Computed values

compound; space group; functional; remark; theoretical E_gap [eV]; observed
orthorhombic Al6LaNi6; Immm, No. 71; r2SCAN; -; 0.00; -
K3Pu3GeS8; R-3m; HSE06; HSE06 closes the semilocal gap, though in our runs on magnetic salts it nearly always widened so narrow a gap, so its electrons may have settled in another state; 0.00; -
hexagonal LaPt2; P6/mmm, No. 191; r2SCAN; -; 0.00; LaPt2 (Fd-3m): band gap 0 eV (a metal, no gap)
tetragonal AuSb5Sn4; I4/mmm, No. 139; HSE06; -; 0.00; -
monoclinic C14H10Br2N2; P21/c, No. 14; r2SCAN+rVV10; -; 2.29; -
monoclinic Br2S2Th; C2/m, No. 12; HSE06; -; 3.08; -
orthorhombic Ni2RuS4; Imma, No. 74; HSE06; -; 0.00; -
Mg2HfSnN4; P2/m; HSE06; -; 2.81; -
SrHgRe2O8; C2/m; HSE06; -; 3.33; -
rhombohedral BiCa2O6Sb; R-3, No. 148; HSE06; -; 3.76; -
tetragonal H8HfK2Sr; I-4, No. 82; HSE06; -; 3.27; -
orthorhombic LaSe3TlZn; Cmcm, No. 63; HSE06; -; 2.55; -
hexagonal Al5Ca5Sn; P-6m2, No. 187; r2SCAN; -; 0.00; -
monoclinic AgGaSe4Zn2; Pm, No. 6; HSE06; -; 0.56; -
BaPtGe; P213; HSE06; -; 0.00; -
CaAuIn4; Cmcm; r2SCAN; -; 0.00; -